Task: estimate the r²SCAN result for Bi substituting for Sc in Sc4ZrN4 (I4/m) (1 in 16).
Answer: density of states within about 0.4 eV of the Fermi energy 0.348 states/eV per atom

Q: What does EAM (force field) give for TiAuAl (I4mm, tetragonal) (remark: doubtful: it relaxed to a cell whose proportions differ from the given one's by over 8%)?
A: The compression modulus is 87 GPa.

Task: estimate the SOGGA11 result for Pt3Al (I4/mcm).
Answer: density of states within about 0.4 eV of the Fermi energy 0.501 states/eV per atom

Q: What does PBEsol+U give for Li3UO4 (100) (I4/mmm, tetragonal) (11.1 Å thick)?
A: The net magnetization is 0.1 Bohr magnetons per atom.

Q: What does HSE give for Pd2Se3 (0001) (R-3c, rhombohedral) (8.2 Å thick) (remark: doubtful: it includes the strain energy of another functional's geometry)?
A: The surface energy per unit area is 0.3 J m⁻².

Task: estimate the HSE result for chalcopyrite magnesium silicon arsenide.
Answer: calculated largest eigenvalue gap in the neighborhood of the Fermi level 1.894 eV and calculated occupied-unoccupied gap 1.894 eV
Experimentally, MgSiAs2 (I-42d) has a band gap of 1.83 eV.

Task: estimate the r²SCAN result for CdZn2STe2 (11-20) (P3m1, trigonal) (8.5 Å thick).
Answer: CBM depth below vacuum 3.6 eV

Q: What does r²SCAN give for strontium titanate (11-20) (R-3, rhombohedral) (10.7 Å thick)?
A: The calculated band gap is 3.9 eV.
Measurements on bulk SrTiO3 (perovskite, Pm-3m) find a band gap of 3.27 eV.

Q: What does GGA-PBEsol give for SnGeSeTe (010) (R3m, rhombohedral) (4.2 Å thick)?
A: The VBM depth below vacuum is 4.7 eV.

Task: estimate the MACE-MPA-0 (machine-learned potential) result for the (100) surface of WRhPtNi (I-4m2) (3.8 Å film).
Answer: surface energy per unit area 2.3 J m⁻²

Q: What does LDA give for Pt3B (P6_322, hexagonal)?
A: The density of states within about 0.4 eV of the Fermi energy is 0.405 states/eV per atom.

Task: estimate the LDA result for CaLa2ZrO6 (P2_1/c, monoclinic) (remark: doubtful: it includes the strain energy of another functional's geometry).
Answer: formation energy from the elements -3.7 eV per atom

Task: estimate the HSE result for LaPd2Ga (11-20) (R-3m, rhombohedral) (6.6 Å thick).
Answer: density of states within about 0.2 eV of the Fermi energy 0.467 states/eV per atom

Task: estimate the MACE-MPA-0 (machine-learned potential) result for TaNbCN (P3m1, trigonal).
Answer: formation energy from the elements -0.6 eV per atom

Task: estimate the HSE12s result for a neutral Rh vacancy (V_Rh) (site 2 of 2) in HfNbRh6 (P4/mmm, tetragonal) (32-atom supercell).
Answer: density of states within about 0.4 eV of the Fermi energy 0.523 states/eV per atom

Q: What does r²SCAN give for the (100) surface of CaPtZnAl2 (I4mm) (8.2 Å film)?
A: The surface energy per unit area is 1.2 J m⁻².